| Compound | Symmetry | System | Functional | Remark | Result | observed |
|---|---|---|---|---|---|---|
| Mo3 Nb3 Pt2 | R32, No. 155 | - | PBEsol | without LO-TO splitting | highest zone-center phonon 280 cm⁻¹ | - |
| Al2AsSb | R3m | - | PET-OMat-S (machine-learned potential) | - | elastic constant C44 28.77 GPa; Poisson's ratio (Hill average) 0.262; Vickers hardness (empirical estimate) 4.803 GPa; longitudinal speed of sound in a polycrystal 5.041 km/s; transverse speed of sound in a polycrystal 2.863 km/s; elastic Debye temperature 316.6 K | - |
| BaMgSe2 | Pmmn | - | r2SCAN | - | hole mass (harmonic mean over directions) 0.516 m_e; highest zone-centre vibration of the computed cell 290.2 cm⁻¹ | - |
| YInGa2N4 | P3m1 | - | HSE06 | - | calculated smallest direct gap 1.833 eV; hole mass (harmonic mean over directions) 0.690 m_e | - |
| AuInGeO4 | I-4 | - | PBEsol | - | lowest optical phonon at the zone centre (negative if imaginary) -54.75 cm⁻¹ | - |
| Mg1 O2 Sr1 | P3121, No. 152 | same cell size and shape as BaMgO2 | PBEsol | - | calculated smallest direct gap 2.939 eV | - |
| Au2 Br4 Cs1 Rb5 | C2/m, No. 12 | -1.5% biaxial strain parallel to (001) | BEEF-vdW | - | energy relative to the unstrained cell 1.090 meV/atom; mean in-plane stress, positive in tension -0.229 GPa | - |
| At3 K1 Rb2 | P-3m1, No. 164 | - | PET-MAD-S 1.6 (machine-learned potential) | - | lowest optical phonon at the zone centre (negative if imaginary) 27.77 cm⁻¹ | - |
| Ca1 O8 Sn3 Sr1 | Cm, No. 8 | - | r²SCAN+D3(BJ)-ATM | - | hole mass (harmonic mean over directions) 5.649 m_e; highest zone-centre vibration of the computed cell 630.9 cm⁻¹; energy of mixing from Ca2Sn3O8 and Sr2Sn3O8 in the C2/m structure 5.681 meV/atom | - |
| NiCuSn2 | P-3m1 | - | PBEsol | - | volume 17 Å³ per atom | - |
| C1 K1 | P-62m, No. 189 | - | r2SCAN | - | static dielectric constant 8 | - |
| O6 Ru1 Sr1 Te1 | P312, No. 149 | P = 10 GPa | PBEsol | - | volume 13 Å³ per atom | - |
| CsSrInI6 | P312 | - | r²SCAN+D3(BJ) | - | mean electronic relative permittivity 3.269; long-wavelength refractive index (mean over directions) 1.808 | - |
| Ir1 Pt1 | P4/mmm, No. 123 | - | r2SCAN | - | volume 15 Å³ per atom | - |
| Ag1 Co2 La1 | P4/mmm, No. 123 | - | MACE-MPA-0 (machine-learned potential) | - | formation energy 0.3 eV per atom | - |
| Rb2ZnH4 | I4/mmm | - | AM05 | - | elastic constant C33 25.76 GPa; Poisson's ratio (Hill average) 0.188; longitudinal speed of sound in a polycrystal 3.213 km/s; transverse speed of sound in a polycrystal 1.991 km/s; elastic Debye temperature 256.2 K | - |
| ordered Sn0.4Si0.6 | Imm2, No. 44 | P = 3 GPa | r2SCAN | - | density of states within about 0.2 eV of the Fermi level 0.056 states/eV per atom | - |
| O2 Pb1 | C2/m, No. 12 | P = 12 GPa | N12 | - | volume 12 Å³ per atom | O2 Pb1 (P42/mnm) at ambient pressure: volume = 13.88 Å³/atom (diffraction) |
| MgLu2Al7 | P-4m2 | - | PET-OMat-S (machine-learned potential) | - | lowest optical phonon at the zone centre (negative if imaginary) 36.67 cm⁻¹ | - |
| Ag4 Co1 Sn1 | C2/m, No. 12 | - | GAM | - | formation energy 0.2 eV per atom | - |
| Ca6 Ge2 O1 | Fm-3m, No. 225 | same cell size and shape as Ca6Sn2O | r2SCAN | - | lowest optical phonon at the zone centre (negative if imaginary) -74.99 cm⁻¹ | - |
| Ca2 Mg1 O4 Sr1 | Cmmm, No. 65 | - | RPA@r²SCAN | - | formation energy -3.0 eV per atom | - |
| Mo1 Nb3 S8 | R3m, No. 160 | (0001) plane strained biaxially by +3%, remaining dimensions unchanged | GFN1-xTB (tight binding) | doubtful: it relaxed to a cell whose proportions differ from the given one's by over 8% | density of states within about 0.4 eV of the Fermi level 0.825 states/eV per atom; energy relative to the unstrained cell 14.64 meV/atom; mean in-plane stress, positive in tension 4.433 GPa | - |
| As1 K1 Li2 | R3m, No. 160 | same cell size and shape as KLi2P | M08-HX | - | calculated band gap 2.2 eV | - |
| Cs2 F4 Zn1 | I4/mmm, No. 139 | - | HSE06 | - | formation energy -2.7 eV per atom | - |
| Cu2Ge3O8 | C2/m | - | r2SCAN | not the ground state; doubtful | hole mass (harmonic mean over directions) 1.911 m_e | - |
| Cl2 La2 O6 S1 Se1 | Pm, No. 6 | - | HSE06+BSE | doubtful | binding energy of the lowest direct exciton 1.279 eV; energy of the lowest bright exciton 4.485 eV; refractive index at 589 nm with excitons 1.806 | - |
| ordered AuBr0.5I0.5 | P-421m, No. 113 | ε_[110] = +0.5%, uniaxial | PET-MAD-S 1.6+D3(BJ) (machine-learned potential) | - | energy relative to the unstrained cell 0.027 meV/atom; uniaxial stress, positive in tension 0.066 GPa | - |
| Cu1 P1 Se1 | Pmn21, No. 31 | - | HSE06 | - | density of states within about 0.2 eV of the Fermi level 0.308 states/eV per atom | - |
| Au2 Cu1 In2 Sb1 | P-4m2, No. 115 | - | SevenNet-l3i5 (machine-learned potential) | - | elastic constant C44 1.91 GPa; Poisson's ratio (Hill average) 0.477 | - |
| Cd1 Sb2 Sn1 | I-42d, No. 122 | -1.2% biaxial strain parallel to (100) | PBEsol | - | energy relative to the unstrained cell 1.750 meV/atom; mean in-plane stress, positive in tension -0.678 GPa | - |
| Cu1 Ir1 S2 | P21/m, No. 11 | - | HSE06 | doubtful | volume 18 Å³ per atom | - |